## AuPd2Zr (#139), at 10 GPa
HSE06 results
remark: without LO-TO splitting
highest optical phonon frequency at Γ: 197 cm^-1

## C40 WSi2
SevenNet-0 (machine-learned potential) results
remark: without LO-TO splitting
highest optical phonon frequency at Γ: 314 cm^-1
measured: WSi2 (I4/mmm): highest zone-centre phonon 450 cm⁻¹ (film, Raman scattering)